Simulation summary

| compound | space group | system | functional | remark | result | measured |
|---|---|---|---|---|---|---|
| calcium molybdenum oxide (CaMoO4) | I41/a | (001) surface, thickness t = 13.8 Å | DFT (PBE) | - | conduction band minimum below the vacuum level 3.85 eV | - |
| zirconium monosulfide (ZrS) | P63/mmc | (10-10) surface, thickness t = 5.8 Å | PET-OMat-S (machine-learned potential) | - | E_surf 0.95 J m-2 | - |
| AlAsIn2P2 | P3m1 | - | PET-OMAD-S+D3(BJ) (machine-learned potential) | without LO-TO splitting | highest phonon wavenumber at q = 0 (without LO–TO splitting) 385 1/cm | - |
| ferroelectric lithium metatantalate | R3c | V_Ta×, 40-atom cell, chemical potentials of the pure elements | MACE-MPA-0 (machine-learned potential) | - | formation enthalpy 17.42 eV | - |
| C6Nb2TaV3 | P-6 | - | revTPSS | - | density of states N(E) averaged over approximately E_F ± 0.4 eV 0.501 states/eV per atom | - |
| Ge2S5SbSc | P3m1 | 2D sheet, 1L nanosheet | MS2 | - | electron effective mass m* 0.90 m_e | - |
| AlAsGaP | R3m | Cd_Ga, 1 out of 7 | DFT-LDA | - | calculated widest band gap in the vicinity of the Fermi level 1.058 eV; calculated energy gap between occupied and unoccupied states 0.000 eV | - |
| CRe2SiY | Cmcm | - | revPBE | - | heat of formation -0.50 eV per atom | - |
| GaN4ScY2 | R-3m | Ca_Y, Ca doping level: 25% | DFT (PBEsol) | doubtful | net spin magnetic moment per cell 0.288 Bohr magnetons; maximum site-projected spin moment 0.088 Bohr magnetons | - |
| KFeTe2 | C2/c | Co substituting for Fe, under +3% of biaxial strain in the (010) plane, 1 in 8 | DFT (PBE) | - | energy of substitution 0.46 eV | - |
| Y3Sc2InN6 | Pmm2 | neutral In-on-Y antisite (site 3 of 3), 24-atom cell | DFT-LDA | - | calculated widest band gap in the vicinity of the Fermi level 0.789 eV; calculated energy gap between occupied and unoccupied states 0.789 eV | - |
| ordered MgCl1.5Br0.5 | P-6m2 | - | revTPSS | doubtful: it includes the strain energy of another functional's geometry | heat of formation -1.64 eV per atom | - |
| IrRhNiAl3 | P4mm | - | DFT (PBE) | - | cell volume per atom 13.1 Å3/atom | - |
| Hf2S2Se4Sn | Cm | - | AM05 | - | hole conductivity effective mass (directional harmonic mean) 0.415 m_e | - |
| ordered Sb2Se0.5Te2.5 | Cm | (010) surface, thickness t = 8.5 Å | PBE+D3(BJ) | - | calculated bandgap 0.76 eV | - |
| C3Ge2Si5 | C2 | V_C× (site 1 of 2), 30 atoms per supercell | DFT-LDA | - | calculated energy gap between occupied and unoccupied states 0.000 eV | - |
| HfSiTe4 | Cmc21 | (110) surface, thickness t = 7.6 Å | DFT (PBE) | - | IP 4.70 eV | - |
| CdS2SeZn2 | P3m1 | - | PET-OMat-S+D3(BJ) (machine-learned potential) | - | cell volume per atom 22.3 Å3/atom | - |
| Al5GaSe6 | - | sheet | DFT (PBE) | - | in-plane ⟨Y_2D⟩ 67.40 N/m | - |
| Hf4TiC2N3 | Cm | Ta substituting for Hf (site 2 of 4), 1 in 12 | DFT (r2SCAN) | - | energy of substitution 0.64 eV | - |
| boron nitride (BN) | F-43m | (110) surface, thickness t = 5.1 Å | DFT (PBE) | - | ⟨d_NN⟩ 1.487 angstrom; distance between the top and bottom atomic planes of the slab 3.823 angstrom; separation of the closest pair of atoms 1.461 angstrom | - |
| S5SeSn3 | Cm | 2D sheet, 1L nanosheet | DFT-LDA | doubtful | conduction band minimum below the vacuum level 5.30 eV | - |
| nickel monosilicide (NiSi) | - | (001)-cut slab, ≈11 Å thick, Ni → Pt substitution at the outermost Ni sites | DFT (PBEsol) | - | work function 4.64 eV | - |
| GeSb2Se4 | R3m | 2D sheet, 1L nanosheet | rev-vdW-DF2 | - | heat of formation -0.20 eV per atom | - |
| rutile-type magnesium difluoride | - | (100) surface, thickness t = 11.7 Å | HSE06@PBE | - | conduction band minimum below the vacuum level 2.75 eV | - |
| tetragonal strontium hafnium oxide | I4/mcm | (100) surface, thickness t = 11.4 Å | DFT (PBEsol) | doubtful | calculated E_g (direct) 3.908 eV | SrHfO3 (Pnma): band gap = 6.1 eV (film, spectroscopic ellipsometry) |
| Li2Pt | P6/mmm | (11-20) surface, 10.4 Å film | DFT (r2SCAN) | - | density of states N(E) averaged over approximately E_F ± 0.2 eV 0.229 states/eV per atom | - |
| Al2N5Sc2Y | Immm | - | SevenNet-l3i5+D3(BJ) (machine-learned potential) | - | heat of formation -1.55 eV per atom | - |
| Sr2FeH6 | Fm-3m | neutral H vacancy, 36-atom cell, from the pure elements | DFT (PBE) | - | formation enthalpy 1.49 eV | - |
| ferroelectric orthorhombic zirconium oxide | - | N_O (3-fold site), 1 out of 16 | DFT (r2SCAN) | - | energy of substitution 5.28 eV | - |
| O6Si2Sn | C222 | - | DFT (r2SCAN) | - | electron effective mass m* 0.62 m_e | - |
| hexagonal close-packed yttrium | - | - | DFT (PBE) | - | density of states N(E) averaged over approximately E_F ± 0.2 eV 1.926 states/eV per atom | - |